ZrTe2 (P-3m1): theory against experiment

Formation energy
- lab: -294.1 kJ/mol, or -1.016 eV/atom (formation enthalpy, powder, 298.15 K, fluorine combustion calorimetry)
- calculated, SevenNet-0 (machine-learned potential): -0.906 eV/atom
- calculated, PBE+D3(BJ): -0.887 eV/atom
- calculated, optB88-vdW: -0.952 eV/atom
- calculated, vdW-DF-cx: -0.894 eV/atom
- calculated, vdW-DF3-opt2: -0.894 eV/atom
- calculated, vdW-DF: -0.96 eV/atom
- calculated, PBEsol: -0.89 eV/atom
- calculated, r²SCAN+rVV10: -1.059 eV/atom
- calculated, LDA: -0.947 eV/atom

Density
- lab: 6.38 g/cm³
- calculated, vdW-DF3-opt2: 6.49 g/cm³
- calculated, vdW-DF-cx: 6.65 g/cm³
- calculated, PBEsol: 6.728 g/cm³
- calculated, PBE+D3(BJ): 6.762 g/cm³

Lattice constant a
- lab: 3.95 Å (octahedral, metal-rich sample)
- lab: 3.952 Å (CdI2 type)
- lab: 3.946 Å (single crystal, single-crystal X-ray diffraction)
- lab: 3.945 Å
- calculated, PBEsol: 3.872 Å
- calculated, PBE+D3(BJ): 3.875 Å

Lattice constant c
- lab: 6.66 Å (hexagonal)
- lab: 6.63 Å (octahedral coordination)
- lab: 6.624 Å
- lab: 6.657 Å
- calculated, PBEsol: 6.584 Å
- calculated, PBE+D3(BJ): 6.54 Å